Calculated properties

formula & space group & case & method & remark & result & experimental value \\
\hline
ordered SrZr$_{0.5}$Ti$_{0.5}$O$_{3}$ & P4/mmm & - & r2SCAN meta-GGA & - & theoretical band gap 2.26 eV & - \\
Ti-Rh-Al compound Ti$_{2}$RhAl$_{3}$ & Pmm2 & - & MACE-MPA-0 (machine-learned potential) & - & lowest optical phonon at the zone centre (negative if imaginary) 69.36 cm⁻¹ & - \\
Pb2HfTiO6 & Amm2 & - & PBE+U & - & volume 13.8 Å³/atom & - \\
TaSi$_{4}$C$_{5}$ & P3m1 & biaxially strained by +1.5% in the (0001) plane & PET-OMat-S (machine-learned potential) & - & volume 11.5 Å³/atom & - \\
CuPt-ordered GaAs$_{0.5}$Sb$_{0.5}$ & R3m & ε_[0001] = +1.5%, uniaxial & DFT-LDA & - & density of states within about 0.2 eV of the Fermi level 0.033 states/eV per atom & - \\
bismuth zirconium tungsten oxide (Bi$_{2}$ZrWO$_{8}$) & C2 & - & MACE-MPA-0 (machine-learned potential) & - & shear modulus (Hill average) 43.83 GPa; Young's modulus (Hill average) 113.4 GPa; Poisson's ratio (Hill average) 0.294; longitudinal speed of sound in a polycrystal 4.294 km/s; transverse speed of sound in a polycrystal 2.321 km/s; elastic Debye temperature 320.3 K & - \\
hafnium monosilicide & P6$_{3}$/mmc & under 4.5 GPa pressure & PET-OMat-S (machine-learned potential) & - & volume 19.4 Å³/atom & HfSi (Pnma) at ambient pressure: volume = 16.97 Å³/atom (diffraction) \\
Ga4P2AsSb & Cm & - & GFN1-xTB (tight binding) & without LO-TO splitting & top optical phonon 315 cm-1 & - \\
gold lead sulfide (Au$_{2}$PbS$_{3}$) & Cc & ε_[010] = +0.5%, uniaxial & DFT (PBE) & - & lattice constant a 7.782 Å; lattice constant b 16.15 Å; lattice constant c 6.702 Å; density 5.500 g/cm³; mean distance to the nearest neighbour 2.380 Å; shortest distance from Au to its first shell of neighbours 2.296 Å & - \\
GeSi$_{5}$C$_{5}$Sn & Cm & - & PW91 & doubtful & density of states within about 0.4 eV of the Fermi level 0.086 states/eV per atom & - \\
MgBaF$_{2}$Br$_{2}$ & Cm & in the BaMgF$_{2}$Cl$_{2}$ lattice & RPBE & - & mean electron mass 0.94 m_e & - \\
hafnium tin sulfide (HfSnS$_{4}$) & P$\bar{3}$m1 & under biaxial strain of +2.4% in the (0001) plane, other dimensions fixed & DFT-LDA & - & energy relative to the unstrained cell 12.22 meV/atom; mean in-plane stress, positive in tension 3.853 GPa & - \\
TiNiSi & F-43m & - & DFT (PBEsol) & - & energy of formation -0.82 eV/atom & - \\
cubic perovskite BaMoO3 & Pm-3m & at 10 GPa & WC & - & density of states within about 0.2 eV of the Fermi level 0.360 states/eV per atom & - \\
CsP$_{2}$BiSe$_{6}$ & P2$_{1}$ & - & PET-OMat-S (machine-learned potential) & - & energy of formation -0.42 eV/atom & - \\
Mg2PCl & P-6m2 & - & PBE+D4 & - & theoretical smallest direct gap 0.857 eV & - \\
MgCu2Te2 & P-4m2 & - & DFT-LDA & without LO-TO splitting & top optical phonon 263 cm-1 & - \\
Mg2CdCaTe4 & Cm & - & r2SCAN meta-GGA & - & mean distance from the Te site to its 4 nearest neighbours 2.881 Å & - \\
Sn5ZnO6 & Pmm2 & +2% uniaxial strain along [010], other dimensions held & PBE+D3(BJ) & - & hole mass (harmonic mean over directions) 1.020 m_e; energy relative to the unstrained cell 1.662 meV/atom; uniaxial stress, positive in tension 1.697 GPa & - \\
manganese zinc sulfide (MnZnS$_{2}$) & Cm & - & DFT (PBEsol) & - & net moment 0.00 μB/atom & - \\
Ge$_{2}$As$_{2}$Te$_{5}$ & P$\bar{3}$m1 & under 2 GPa pressure & GW (G₀W₀@PBE) & - & theoretical band gap 0.20 eV & - \\
ordered Si$_{0.5}$Sn$_{0.25}$Ge$_{0.25}$ & P31m & biaxially strained by -2% in the (0001) plane & DFT (PBEsol) & - & energy relative to the unstrained cell 10.57 meV/atom; mean in-plane stress, positive in tension -3.660 GPa & - \\
Pt$_{2}$VSe$_{4}$Te$_{2}$ & C2/m & - & vdW-DF & doubtful: it includes the strain energy of another functional's geometry & energy of formation -0.21 eV/atom & - \\
Ba2FeSnO6 & P4/mmm & - & MACE-MPA-0 (machine-learned potential) & - & shear modulus (Hill average) 68.71 GPa; Young's modulus (Hill average) 172.9 GPa; elastic constant C11 212.7 GPa; elastic constant C12 76.02 GPa; elastic constant C13 74.30 GPa; elastic constant C33 198.7 GPa & - \\
lithium fluoride & Fm$\bar{3}$m & - & WC & - & volume 8.3 Å³/atom & volume = 8.17 Å³/atom (diffraction) \\
NiAs-type chromium monotelluride & - & - & HSE06 hybrid DFT & - & largest spin moment on one atom 3.808 μB & ordered moment = 2.45 μB (NiAs type, for Cr) \\
TiSiC$_{2}$ & P3m1 & - & HSEsol & - & theoretical smallest direct gap 1.459 eV & - \\
molybdenum rhenium sulfide (MoReS$_{4}$) & - & atomically thin sheet, under an in-plane biaxial strain of +1.6% & r2SCAN meta-GGA & without LO-TO splitting & top optical phonon 427 cm-1 & - \\
strontium lead tin oxide (SrPbSn$_{2}$O$_{6}$) & P4/mmm & - & MACE-MPA-0 (machine-learned potential) & - & volume 13.9 Å³/atom & - \\
HfZrSi2 & Pmm2 & on the lattice of HfTiSi2 & AM05 & - & density of states within about 0.4 eV of the Fermi level 0.359 states/eV per atom & - \\
CaFeCoBi2 & I-4m2 & - & r2SCAN meta-GGA & - & net moment 0.99 μB/atom & - \\
hafnium molybdenum nitride (HfMoN$_{2}$) & P$\bar{6}$m2 & - & PET-OMat-S (machine-learned potential) & - & shear modulus (Hill average) 124.2 GPa; Young's modulus (Hill average) 325.5 GPa; elastic constant C11 437.9 GPa; elastic constant C12 185.6 GPa; elastic constant C13 208.8 GPa; elastic constant C33 505.9 GPa & - \\